Task: estimate the GGA-PBE result for In2AsSb in P3m1.
Answer: density ρ 5.413 g cm⁻³, average distance from each atom to its closest neighbor 2.725 Å, lattice constant a 4.510 Å, unit-cell parameter c 7.424 Å and mean In-site bond distance (CN = 4) 2.771 Å

Q: What does r2SCAN meta-GGA give for Hg2SeTe in R-3m, no. 166?
A: The density ρ is 9.681 g cm⁻³, the average distance from each atom to its closest neighbor is 2.937 Å, the lattice constant a is 4.184 Å, the unit-cell parameter c is 20.62 Å and the mean Hg-site bond distance (CN = 6) is 2.966 Å.

Q: What does GGA-PBE give for In2NP in P3m1, no. 156?
A: The density ρ is 5.442 g cm⁻³, the average distance from each atom to its closest neighbor is 2.309 Å, the lattice constant a is 3.882 Å, the unit-cell parameter c is 19.26 Å and the d_avg (In site to first-shell neighbours) is 2.365 Å.

Q: What does rev-vdW-DF2 give for MgCuO2 in P4mm?
A: The density ρ is 3.730 g cm⁻³, the average distance from each atom to its closest neighbor is 1.966 Å, the lattice constant a is 3.904 Å, the unit-cell parameter c is 10.50 Å and the mean Cu-site bond distance (CN = 4) is 1.971 Å.

Task: estimate the GGA-PBE result for MnPd4 in I4/mmm, no. 139.
Answer: density ρ 10.51 g cm⁻³, average distance from each atom to its closest neighbor 2.717 Å, lattice constant a 2.839 Å, unit-cell parameter c 18.84 Å and mean Pd-site bond distance (CN = 12) 2.796 Å

Task: estimate the GGA-PBE result for Hf4Co7Ge6 in Im-3m, no. 229 (-1.5% isotropic strain within the (110) plane).
Answer: density ρ 11.00 g cm⁻³, average distance from each atom to its closest neighbor 2.481 Å, minimum first-shell distance around Ge 2.394 Å and distance from germanium to the furthest atom in its first coordination sphere 2.481 Å

Task: estimate the GGA-PBEsol result for Ba2Hf2P3Br3 in P-6m2, no. 187.
Answer: density ρ 6.076 g cm⁻³, average distance from each atom to its closest neighbor 2.790 Å, lattice constant a 6.922 Å, unit-cell parameter c 6.352 Å and mean Br-site bond distance (CN = 2) 2.776 Å

Task: estimate the GGA-PBEsol result for NbAl in P-6m2, no. 187.
Answer: density ρ 5.884 g cm⁻³, average distance from each atom to its closest neighbor 2.852 Å, lattice constant a 2.912 Å, unit-cell parameter c 4.606 Å and mean Nb-site bond distance (CN = 12) 2.882 Å

Q: What does GGA-PBEsol give for AuCs in Pm-3m?
A: The density ρ is 7.547 g cm⁻³, the average distance from each atom to its closest neighbor is 3.612 Å, the lattice constant a is 4.171 Å and the mean Cs-site bond distance (CN = 8) is 3.612 Å.
Experiment gives it a density of 7.065 g/cm³ (CsCl type) and a = 4.262 Å (diffraction).

Task: estimate the PBE+D3(BJ) result for 2H-WSSe.
Answer: density ρ 8.807 g cm⁻³, average distance from each atom to its closest neighbor 2.452 Å, lattice constant a 3.214 Å, unit-cell parameter c 12.43 Å and mean W-site bond distance (CN = 6) 2.471 Å

Task: estimate the GGA-PBEsol result for NbCrSi in P-62m, no. 189.
Answer: density ρ 7.006 g cm⁻³, average distance from each atom to its closest neighbor 2.458 Å, lattice constant a 6.586 Å, unit-cell parameter c 3.274 Å and mean Cr-site bond distance (CN = 12) 2.703 Å
In the lab, it shows a density of 6.6 g/cm³ (Fe2P type, direct density measurement) and a = 6.597, c = 3.354 Å (Fe2P type).

Task: estimate the PBE+D3(BJ) result for MoPtS4 in P-3m1, no. 164.
Answer: density ρ 6.616 g cm⁻³, average distance from each atom to its closest neighbor 2.418 Å, lattice constant a 3.237 Å, unit-cell parameter c 23.20 Å and mean Pt-site bond distance (CN = 6) 2.428 Å

Q: What does rev-vdW-DF2 give for TaSi4C2Ge3 in R3m, no. 160?
A: The density ρ is 5.513 g cm⁻³, the average distance from each atom to its closest neighbor is 2.161 Å, the lattice constant a is 3.059 Å, the unit-cell parameter c is 59.66 Å and the d_avg (Ta site to first-shell neighbours) is 2.362 Å.

Task: estimate the r2SCAN+D3(BJ) result for B6N5Sb in Amm2, no. 38.
Answer: density ρ 3.351 g cm⁻³, average distance from each atom to its closest neighbor 1.504 Å, lattice constant a 6.620 Å, lattice constant b 2.634 Å, unit-cell parameter c 14.59 Å and mean Sb-site bond distance (CN = 3) 1.970 Å

Task: estimate the GGA-PBEsol result for ZrCo2 in Fd-3m.
Answer: density ρ 8.839 g cm⁻³, average distance from each atom to its closest neighbor 2.542 Å, lattice constant a 6.799 Å and mean Co-site bond distance (CN = 6) 2.404 Å
Experimentally, it has a density of 8.46 g/cm³ and a = 6.95 Å (C15).

Q: What does GGA-PBEsol give for Ge2STe in R-3m, no. 166?
A: The density ρ is 5.699 g cm⁻³, the average distance from each atom to its closest neighbor is 2.764 Å, the lattice constant a is 3.988 Å, the unit-cell parameter c is 19.35 Å and the mean Ge-site bond distance (CN = 6) is 2.815 Å.

Task: estimate the GGA-PBE result for In3P2Sb in C222, no. 21.
Answer: density ρ 4.948 g cm⁻³, average distance from each atom to its closest neighbor 2.641 Å, lattice constant a 6.178 Å, lattice constant b 18.51 Å and unit-cell parameter c 6.199 Å

Task: estimate the r2SCAN+D3(BJ) result for SnSSe in P3m1, no. 156 (10% unlike-species pairs, P3m1 ordering).
Answer: density ρ 5.171 g cm⁻³, average distance from each atom to its closest neighbor 2.638 Å, lattice constant a 3.743 Å and unit-cell parameter c 30.40 Å

Task: estimate the GGA-PBE result for TaWCN in Cm, no. 8.
Answer: density ρ 15.03 g cm⁻³, average distance from each atom to its closest neighbor 2.192 Å, lattice constant a 7.672 Å, lattice constant b 2.944 Å, unit-cell parameter c 5.105 Å and angle between the a and c axes of the conventional cell 131.5 °

Q: What does GGA-PBE give for fcc Cu (remark: doubtful)?
A: The density ρ is 8.800 g cm⁻³.
In experiments on it, the density is 8.9 g/cm³ (fcc).

Q: What does DFT-LDA give for PtAs2 in C2/c, no. 15?
A: The density ρ is 9.925 g cm⁻³, the average distance from each atom to its closest neighbor is 2.410 Å, the lattice constant a is 7.136 Å, the lattice constant b is 6.154 Å, the unit-cell parameter c is 6.138 Å and the angle between the a and c axes of the conventional cell is 121.1 °.
Experimentally, PtAs2 (Pa-3) has a density of 10.79 g/cm³ (300 K).

Task: estimate the r2SCAN meta-GGA result for HfSi5N8 in I-4, no. 82.
Answer: density ρ 4.899 g cm⁻³, average distance from each atom to its closest neighbor 1.754 Å, lattice constant a 6.661 Å, unit-cell parameter c 6.584 Å and mean Si-site bond distance (CN = 4) 1.763 Å

Q: What does rev-vdW-DF2 give for SnGeS2 in Cmc21?
A: The density ρ is 4.565 g cm⁻³, the average distance from each atom to its closest neighbor is 2.484 Å, the lattice constant a is 5.659 Å, the lattice constant b is 5.750 Å, the unit-cell parameter c is 11.42 Å and the d_avg (S site to first-shell neighbours) is 2.512 Å.

Task: estimate the GGA-PBEsol result for R8 Si.
Answer: density ρ 2.629 g cm⁻³, average distance from each atom to its closest neighbor 2.359 Å, lattice constant a 9.366 Å, unit-cell parameter c 5.604 Å and shortest distance between silicon and a neighbouring atom 2.359 Å
In experiments on Si (diamond, Fd-3m), the density is 2328 kg/m³ (298 K).

Task: estimate the GGA-PBEsol result for Mn3Ge in Pm-3m.
Answer: density ρ 8.497 g cm⁻³, average distance from each atom to its closest neighbor 2.541 Å, lattice constant a 3.593 Å and shortest distance between manganese and a neighbouring atom 2.541 Å

Task: estimate the GGA-PBEsol result for SrHgTe2 in R-3m, no. 166.
Answer: density ρ 7.047 g cm⁻³, average distance from each atom to its closest neighbor 3.124 Å, lattice constant a 4.517 Å, unit-cell parameter c 21.75 Å and mean Sr-site bond distance (CN = 6) 3.290 Å

Task: estimate the GGA-PBEsol result for YAl3N4 in R-3m.
Answer: density ρ 4.802 g cm⁻³, average distance from each atom to its closest neighbor 2.108 Å, lattice constant a 3.024 Å, unit-cell parameter c 29.58 Å and mean Al-site bond distance (CN = 6) 2.087 Å

Q: What does r2SCAN meta-GGA give for HfCoPtSi2 in Cmme, no. 67?
A: The density ρ is 11.17 g cm⁻³, the average distance from each atom to its closest neighbor is 2.388 Å, the lattice constant a is 5.424 Å, the lattice constant b is 9.748 Å, the unit-cell parameter c is 5.498 Å and the mean Pt-site bond distance (CN = 4) is 2.411 Å.

Task: estimate the GGA-PBEsol result for Hg4Se3S in P-43m (-1.2% biaxial strain in the (001) plane).
Answer: density ρ 7.961 g cm⁻³, average distance from each atom to its closest neighbor 2.595 Å, minimum first-shell distance around S 2.562 Å, distance from sulfur to the furthest atom in its first coordination sphere 2.562 Å and ε_zz (z normal to the (001) plane) 1.809 %

Task: estimate the GGA-PBEsol result for MgZrTa2O8 in P2, no. 3.
Answer: density ρ 7.244 g cm⁻³, average distance from each atom to its closest neighbor 1.953 Å, lattice constant a 4.798 Å, lattice constant b 5.689 Å, unit-cell parameter c 5.086 Å and angle between the a and c axes of the conventional cell 91.67 °

Q: What does GGA-PBE give for V in Im-3m?
A: The density ρ is 6.277 g cm⁻³, the average distance from each atom to its closest neighbor is 2.597 Å, the lattice constant a is 2.998 Å and the mean V-site bond distance (CN = 8) is 2.597 Å.
In experiments on V (Im-3m), the density is 6 g/cm³ (298 K) and a = 3.026 Å (300 K, diffraction).

Q: What does r2SCAN meta-GGA give for Cd7SSe3Te3 in Cm, no. 8?
A: The density ρ is 6.791 g cm⁻³, the average distance from each atom to its closest neighbor is 2.772 Å, the lattice constant a is 13.09 Å, the lattice constant b is 5.860 Å, the unit-cell parameter c is 9.264 Å and the angle between the a and c axes of the conventional cell is 97.99 °.